Calculated properties

We ran r²SCAN on CaMnSi (space group P4/nmm) and found that its average volume per atom is 20.7 Å³ per atom. When it is measured, the volume is 20.81 Å³/atom (diffraction).